Crystal; Symmetry; Theory; V/N [Å³ per atom]; measured
orthorhombic Cu1 Na1 Te3 Zr1; Pnma; PBEsol; 26.4; -
hexagonal Cu2 Ta1; P6/mmm; PBEsol; 13.3; -
PtNi2PdGe2Si2; I4mm; PBEsol; 13.6; -
triclinic S4 Si3 Sn1 Te4; P1; rev-vdW-DF2; 29.7; -
orthorhombic Ac1 Cs2 Te4 Y1; Imm2; PBEsol; 41.1; -
monoclinic Co8 Ni1 Pt2; Cm; r2SCAN; 11.7; -
tetragonal Co5 Si4 W1; P4/mmm; MACE-MPA-0 (machine-learned potential); 10.9; -
rhombohedral Bi1 Ga1 Te2; R-3m; r2SCAN; 31.1; -
rhombohedral Au1 Cu3 Ni1 Zr1; R3m; r2SCAN; 13.6; -
PuTe2; P4/nmm; PET-OMat-S (machine-learned potential); 29.2; -
CaMg5Ga2; C2/m; HSE03; 23.3; -
orthorhombic Au3 Mg2 Sn1 Sr3; Amm2; PET-OMAD-S (machine-learned potential); 25.5; -
orthorhombic Ba1 O3 Sn2; Imma; r2SCAN; 21.5; -
PbS; P63/mmc; r2SCAN; 27.0; PbS (Fm-3m): volume 25.86 Å³/atom (120 K, diffraction)
cubic Cl3 Pb1; Fm-3m; LDA; 36.6; -
rhombohedral Au6 Si1 Sr1; R-3m; MACE-MPA-0 (machine-learned potential); 22.4; -
orthorhombic Mo2 Nb3 W3; Immm; r2SCAN+D3(BJ)-ATM; 16.4; -
orthorhombic Cd2 Hg1 S2 Se1; Imm2; r2SCAN; 26.7; -
monoclinic C2 Ta1 V1; C2/m; PET-MAD-S 1.6 (machine-learned potential); 10.1; -
cubic Pt3 V1; Pm-3m; PET-OMat-S (machine-learned potential); 15.0; volume 14.49 Å³/atom (diffraction)
monoclinic Cl5 Cr2 F2 I1 Tl4; C2/m; r2SCAN; 26.3; -
monoclinic Bi4 S2 Se1 Te3; Pm; r2SCAN+D3(BJ); 30.8; -
Cs2WBr6; Fm-3m; PET-OMat-S (machine-learned potential); 37.9; volume 34.34 Å³/atom (diffraction)
tetragonal B2 C1 Pt2 Th1; I4/mmm; PBEsol; 13.1; -